Simulation summary

- α-quartz SiO2 (P3221), (0001) surface, 5.5 Å film: PBE0@PBE ionization potential 10.02 eV [experiment: SiO2 (amorphous): ionisation energy = 9.4 eV]
- β-ruthenium tetraphosphide(0 0 1) surface, 11.7 Å thin film: rev-vdW-DF2 electron affinity 4.95 eV
- palladium monosilicide(0 0 1) surface (No. 59), 15.0 Å thin film: GGA-PBEsol density of states within about 0.2 eV of the Fermi level 0.176 states/eV per atom
- Al2NP (No. 160): PET-OMat-S+D3(BJ) (machine-learned potential) formation energy -0.72 eV per atom
- Nb2SiN (No. 123): r2SCAN meta-GGA lattice constant a 3.379 Å, lattice constant c 4.867 Å, density 6.812 g/cm³, mean distance to the nearest neighbour 2.389 Å, mean distance from Si to its 6 nearest neighbours 2.404 Å
- Co2HfSi2 (cobalt hafnium silicide) (No. 139), As-on-Si substitution, 1 in every 10 substituted: GGA-PBEsol density of states within about 0.4 eV of the Fermi level 0.565 states/eV per atom
- quartz-type germanium oxide: r2SCAN+D3(BJ) calculated widest gap near the Fermi level 3.792 eV, calculated gap between filled and empty levels 3.792 eV [experiment: band gap = 6.6 eV (hexagonal, quartz type)]
- In2Al5GaAs8 (indium aluminum gallium arsenide) (No. 44): r2SCAN meta-GGA hole mass (harmonic mean over directions) 0.211 m_e, energy of mixing from InGa3As4 and InAl3As4 in the Amm2 structure 0.799 meV/atom
- gallium monosulfide (No. 160), 2D slab, thickness of 4 layers: HSE06@PBE calculated smallest direct gap 2.723 eV [experiment: bulk GaS (P63/mmc): smallest direct gap = 2.8 eV (298 K, approximate one-photon absorption edge)]
- CsGdCdTe3 (Cmcm): GGA-PBEsol lattice constant a 4.485 Å, lattice constant b 16.75 Å, lattice constant c 11.69 Å [experiment: a = 4.512, b = 16.783, c = 11.818 Å (293 K, diffraction, on the paper's own axes)]
- MoSi2-type OsAl2, neutral vacancy on the Os sublattice, Os-rich chemical potentials, 27 atoms per supercell, biaxial ε∥ = -1.6% in (001): MACE-MPA-0+D3(BJ) (machine-learned potential) formation energy 2.87 eV
- Sc3C2F (P-3m1), (11-20) surface, 6.6 Å film: GGA-PBEsol mean distance to the nearest neighbour 2.115 Å, distance between the film's outermost nuclei 4.735 Å, shortest distance between two atoms 2.057 Å
- lanthanum aluminum oxide(1 0 0) surface (No. 140), 10.8 Å thin film: LAK ionization potential 6.45 eV
- dinickel boride (No. 140), neutral interstitial B, nickel-rich, 24 atoms/cell: MACE-MPA-0 (machine-learned potential) formation energy 2.95 eV
- K2Pb3P (potassium lead phosphide) (No. 166): WC (remark: doubtful: it includes the strain energy of another functional's geometry) energy of mixing from KPb2 and KP2 in the Fd-3m structure -19.91 meV/atom
- Ta3Te2S4, 2D slab: GGA-PBEsol work function 4.72 eV
- Pb3S2Se (P-3m1): LAK calculated smallest direct gap 0.931 eV
- KNaSe (F-43m): SevenNet-l3i5+D3(BJ) (machine-learned potential) shear modulus (Hill average) 5.77 GPa, Young's modulus (Hill average) 15.90 GPa, energy of mixing from K2Se and Na2Se in the Fm-3m structure 58.76 meV/atom
- ZrTiSi4 (Amm2), (010) surface, 5.4 Å film: DFT-LDA work function 4.34 eV
- ScGeSbTe4 (No. 160), 2D slab, thickness of 2 layers: RPBE calculated smallest direct gap 0.202 eV
- InGaSb2 (indium gallium antimonide) (No. 8): GGA-PBEsol formation energy 0.00 eV per atom
- Cu2GaBSe4 (I-4): GGA-PBEsol mean electron effective mass 0.10 electron masses
- GeBiInTe4 (No. 160), 2D slab, 1-layer-thick film: r2SCAN meta-GGA (remark: doubtful) ionization potential 5.17 eV
- Cu2NI (No. 5): GGA-PBEsol lattice constant a 5.058 Å, lattice constant b 5.064 Å, lattice constant c 6.523 Å, density 5.763 g/cm³, mean distance to the nearest neighbour 2.028 Å, β of the conventional cell 112.4 °
- Sr-Zr-In compound SrZrIn6 (No. 123): MACE-MPA-0 (machine-learned potential) elastic constant C44 31.03 GPa, Poisson's ratio (Hill average) 0.288
- Cd3F2Br4(1 0 0) surface (No. 139), 8.1 Å thin film: PBE+D4 electron affinity 4.95 eV
- MnPtTe2 (manganese platinum telluride) (No. 164), (10-10) facet, 11.1 Å thin film: GGA-PBE net magnetic moment 1.16 μB per atom
- delafossite silver indium oxide (No. 166), Zn-on-Ag substitution, 1 in every 7 substituted: PBE+D3(BJ) (remark: doubtful: it includes the strain energy of another functional's geometry) substitution energy -0.66 eV
- rutile SnO2 (P42/mnm), (001) surface, 6.4 Å film: revPBE ionization potential 6.50 eV [experiment: SnO2 (P42/mnm): ionisation energy = 8.6 eV]
- NiAg3 (Pm-3m), (111) surface, 4.6 Å film: GGA-PBE work function 4.69 eV
- MgZn3O4 (magnesium zinc oxide) (No. 8), (0 1 0) facet, 8.1 Å thin film: RPBE (remark: doubtful: it includes the strain energy of another functional's geometry) surface energy 1.13 J/m²
- HfTaN2 (hafnium tantalum nitride) (No. 187), O-on-N substitution, 1 in every 18 substituted: DFT-LDA substitution energy -0.97 eV